formula	space group	system	functional	result	experiment
ordered Cd₀.₅Hg₀.₅S₀.₅Te₀.₅	P3m1	+2% (0001) biaxial strain, out-of-plane dimension fixed	PET-OMat-S (machine-learned potential)	energy relative to the unstrained cell 6.428 meV/atom; mean in-plane stress, positive in tension 1.563 GPa	-
BN	F4̄3m	under 3 GPa	DFT-PBEsol	theoretical smallest direct gap 8.826 eV	BN (hexagonal (layered), P63/mmc): smallest direct gap = 6.42 eV (film, 300 K, photocurrent excitation spectroscopy)
GaInS₃	R3̄	+0.75% [0001] uniaxial strain	DFT-PBE	mean transverse strain -0.174 %	-
InAgAu₂	P6̄m2	-	DFT-r2SCAN	density of states within about 0.2 eV of the Fermi level 0.240 states/eV per atom; mean Fermi velocity 10.84 10⁵ m/s	-